First-principles data

r2SCAN predicts that SrO2 (C2/c) ((001)-plane biaxial strain: -2.25%, cell clamped out of plane) has a strain energy of 10.05 meV atom⁻¹ and an average in-plane stress (tensile positive) of -4.563 GPa.
evGW0@r²SCAN gives CaAl2S4 (R-3m) a calculated bandgap of 3.67 eV. When CaAl2S4 (Fddd) is measured, the band gap is 4.83 eV (single crystal, 13 K, optical absorption).
SG4 gives TaMoN (P4/nmm) a formation enthalpy of -0.86 eV per atom.
PBEsol predicts that Sr4Sc4In3Ga (I4mm) (uniaxial strain ε = -1% along [110]) (remark: without LO-TO splitting) has a highest phonon wavenumber at q = 0 (without LO–TO splitting) of 223 cm^-1.
HSE06 gives Rb2CdZrO4 (I-4) (remark: without LO-TO splitting) a highest phonon wavenumber at q = 0 (without LO–TO splitting) of 745 cm^-1.
LDA predicts that ZrNiSi (P4/nmm) has a formation enthalpy of -0.95 eV per atom.
SCAN+rVV10 gives ScCu4Al (F-43m) an average volume per atom of 13.3 Å3/atom.
PBEsol gives NbCu2 (P6/mmm) an average DOS within approximately ±0.4 eV of the Fermi level of 0.375 states/eV per atom.
HSE06 gives CrPb2 (P6_422) a total magnetic moment per atom of 1.47 μ_B/atom.
SevenNet-0 (machine-learned potential) gives Ag3Pd5Ni2 (Pm) a Hill-averaged shear modulus G_H of 35.87 GPa, a polycrystalline Young's modulus (Hill) of 98.97 GPa, a highest Γ-point phonon frequency of the simulation cell of 209.1 cm^-1, a mixing energy relative to Pd4Ni and Ag4Ni in the R-3m structure of -23.65 meV atom⁻¹, a Poisson's ratio (Voigt–Reuss–Hill average) of 0.380 and a longitudinal sound velocity v_l (polycrystalline) of 4.181 km s⁻¹.
r2SCAN gives YZrB4 (Immm) a unit cell dimension a of 3.225 Å, a lattice parameter b of 5.601 Å, a cell length c of 7.408 Å, a mass per unit volume of 5.544 g/cm³ and a mean nearest-neighbour (NN) spacing of 2.116 Å.
evGW0@PBEsol predicts that Ca2TaNO3 (Cmcm) has a calculated lowest direct band-gap energy E_dir of 2.168 eV.
HSE12s predicts that Ta5Fe (P4/mmm) (remark: doubtful: it relaxed to a cell whose proportions differ from the given one's by over 8%) has an average volume per atom of 17.6 Å3/atom.
PBEsol predicts that HfTiTaSn (P4mm) has an average volume per atom of 18.9 Å3/atom.
PBEsol predicts that Na2InGaH4 (Amm2) (uniaxial strain ε = +1.6% along [001]) has a strain energy of 0.453 meV atom⁻¹ and an applied uniaxial stress (σ > 0 for tension) of 0.572 GPa.
LDA gives ZnGa2Se2Te2 (P1) an electron effective mass of 0.11 m_e.
PET-OMAD-S (machine-learned potential) predicts that In2SSe2 (Imm2) (remark: without LO-TO splitting) has a highest phonon wavenumber at q = 0 (without LO–TO splitting) of 332 cm^-1.
HSE06 gives Cu4Zn2SiGeS8 (Pm) (remark: without LO-TO splitting) a highest phonon wavenumber at q = 0 (without LO–TO splitting) of 520 cm^-1.
BEEF-vdW predicts that RbKAuSb (P2_1/m) (remark: without LO-TO splitting) has a highest phonon wavenumber at q = 0 (without LO–TO splitting) of 157 cm^-1.
PBEsol predicts that Cs3RbTe2 (P-4m2) (at 0.5 GPa) has an average volume per atom of 53.1 Å3/atom.
rev-vdW-DF2 gives IrO2 (Pa-3) an average DOS within approximately ±0.4 eV of the Fermi level of 0.635 states/eV per atom.
HSEsol+SOC predicts that ZrHf2CuN (P4/mmm) (remark: without LO-TO splitting) has a highest phonon wavenumber at q = 0 (without LO–TO splitting) of 645 cm^-1.
r²SCAN+D3(BJ)-ATM predicts that AgCd2InS4 (I-42m) has an average volume per atom of 24.7 Å3/atom.
r²SCAN+D3(BJ) gives CuAlCl4 (C2) a highest Γ-point phonon frequency of the simulation cell of 500.9 cm^-1.